First-principles data

[HSE] BaCaTi2O6 (Fm-3m), using the BaSrTi2O6 cell parameters: calculated direct band gap = 3.161 eV
[HSE] Cd2SSe (P4/nmm): calculated direct band gap = 1.502 eV
[PBE+D3(BJ)] SnGe2SiO8 (C2/m), under uniaxial strain of +0.5% in the [001] direction: calculated direct band gap = 1.710 eV
[GGA-PBEsol] K2TlSbBr6 (Fm-3m): calculated direct band gap = 0.644 eV
[HSE06@PBE] Ge2Bi2Te5 (Cm), -3% axial strain along [010] at fixed cross-section: calculated direct band gap = 0.792 eV
[HSE06@PBE] WSSe (P-3m1): calculated direct band gap = 2.323 eV; vs measured: WSSe (alloy, P63/mmc): optical gap 1.77 eV (1 layer, micro-photoluminescence peak)
[PBE0@PBE] PbGeO2 (P4/nmm): calculated direct band gap = 3.112 eV
[HSE] TiSiO4 (titanium orthosilicate) (Cmmm): calculated direct band gap = 2.521 eV
[HSE] Sc2AlGa3N6 (Cm), under an applied pressure of 1.5 GPa: calculated direct band gap = 3.176 eV
[r²SCAN] Th2CeO6 (Immm), under uniaxial strain of +0.8% in the [001] direction: calculated direct band gap = 2.147 eV
[mBJ] GeSi2N4 (R3m): calculated direct band gap = 3.834 eV
[HSE06@PBE] Hf2ZrS6 (P-3m1), under uniaxial strain of -0.75% in the [1-100] direction: calculated direct band gap = 2.592 eV
[HSE06@PBE] Ba2HfPbO6 (P4/mmm), -0.75% biaxial strain parallel to (001): calculated direct band gap = 2.294 eV
[HSE06@PBE] CaMg2Bi2 (P-3m1), -0.5% biaxial strain parallel to (0001): calculated direct band gap = 1.250 eV
[HSE] Cs2Cu2TiSe4 (P4_2/mcm): calculated direct band gap = 2.652 eV
[DFT-LDA] Mg3SeTe2 (C222): calculated direct band gap = 1.183 eV